γ-Si3N4 (Fd-3m) (+0.75% biaxial strain in the (001) plane) was studied in non-SCC DFTB (tight binding), where its volume equals 8.9 Å³/atom. As measured, unstrained Si3N4 (P63/m) has a volume of 10.39 Å³/atom (150 K, diffraction).
Within HSE06, trigonal Mn2AsBr (No. 156) (at the lattice parameters of Mn2PBr) is found to have a net moment of 0.00 μB/atom.
monoclinic HfSiO4 (No. 4) was studied in PBE, where its calculated smallest direct gap equals 4.861 eV.
monoclinic Ca3Sc2N4 (No. 15) was studied in PBE, where its mean distance from the Sc site to its 4 nearest neighbours equals 2.136 Å.
Within PET-OMAD-S (machine-learned potential), MgLaTl (P-62m) (-1.6% uniaxial strain along [11-20]) is found to have an energy relative to the unstrained cell of 1.238 meV/atom and a uniaxial stress, positive in tension of -0.932 GPa.
Within HSE06, tetragonal ordered Si0.5Ge0.25Sn0.25 (No. 115) ((001) in-plane biaxial strain of +0.75%) is found to have a calculated band gap of 0.66 eV.
Within PET-MAD-S 1.6 (machine-learned potential), orthorhombic WP (+1% [100] uniaxial strain) is found to have a volume of 14.6 Å³/atom. When unstrained WP (Pnma) is measured, the volume is 14.39 Å³/atom (diffraction).
Within rev-vdW-DF2, trigonal Ge2SbBiTe5 (No. 156) is found to have a mean electron mass of 0.11 m_e.
Within RPBE, tetragonal HfNi2Si2 (No. 139) ((100)-plane biaxial strain: +3%, cell clamped out of plane) is found to have a density of states within about 0.2 eV of the Fermi level of 0.562 states/eV per atom.
tetragonal MoNi (No. 123) ((001) in-plane biaxial strain of +0.8%) was studied in PBEsol (remark: without LO-TO splitting), where its top optical phonon equals 240 cm-1.
orthorhombic W2CoNi (No. 47) (at the lattice parameters of W2PtNi) was studied in RPBE, where its density of states within about 0.2 eV of the Fermi level equals 0.884 states/eV per atom and its mean Fermi velocity equals 3.311 10⁵ m/s.
Within PW91, cubic MnAu (No. 221) (at the lattice parameters of MnPd) is found to have a net moment of 0.00 μB/atom.
trigonal B2NSb (No. 164) was studied in rev-vdW-DF2, where its energy of formation equals 1.52 eV/atom.
Within PBE, B2 TaRu (No. 221) is found to have a volume of 15.9 Å³/atom. Experiment gives TaRu (Pm-3m) a volume of 16.19 Å³/atom (diffraction).
Within PBEsol, trigonal ordered Sn0.5Si0.5C (No. 156) ((0001) in-plane biaxial strain of -2.25%) is found to have a lattice constant a of 3.240 Å, a lattice constant c of 5.522 Å, a density of 5.650 g/cm³, a mean distance to the nearest neighbour of 1.935 Å, a shortest distance from Sn to its first shell of neighbours of 2.074 Å and a longest distance from Sn to its first shell of neighbours of 2.189 Å.
Within PET-MAD-S 1.6+D3(BJ) (machine-learned potential), Cs4BiTaBr12 (P-3m1) is found to have an elastic constant C44 of 5.75 GPa.
Within PBEsol, Fe3PtNi (P4mm) (+2.4% uniaxial strain along [001]) is found to have a lattice constant a of 2.632 Å, a lattice constant c of 17.45 Å, a density of 11.58 g/cm³, a mean distance to the nearest neighbour of 2.506 Å, a shortest distance from Pt to its first shell of neighbours of 2.632 Å and a longest distance from Pt to its first shell of neighbours of 2.675 Å.
monoclinic Cu2CeYSe4 (No. 12) was studied in PBEsol, where its volume equals 23.2 Å³/atom.
orthorhombic ordered PbTe0.5Se0.5 (No. 26) was studied in PBE (remark: doubtful: it includes the strain energy of another functional's geometry), where its energy of formation equals -0.45 eV/atom.
TiNbN2 (P4/mmm) (+2% uniaxial strain along [100], other dimensions held) was studied in MACE-MPA-0 (machine-learned potential), where its energy relative to the unstrained cell equals 5.203 meV/atom and its uniaxial stress, positive in tension equals 7.850 GPa.
Within r2SCAN, monoclinic Sr2Cr3MnO8 (No. 4) is found to have a net moment of 0.93 μB/atom.
WNiP2 (P-3m1) was studied in TPSS, where its density of states within about 0.2 eV of the Fermi level equals 0.237 states/eV per atom.
monoclinic ordered Hf0.5Ti0.5Ge0.5Si1.5 (No. 5) ((001) in-plane biaxial strain of +2.4%) was studied in revTPSS, where its density of states within about 0.2 eV of the Fermi level equals 0.347 states/eV per atom.
beta-Ge3N4 was studied in PBE, where its volume equals 12.7 Å³/atom.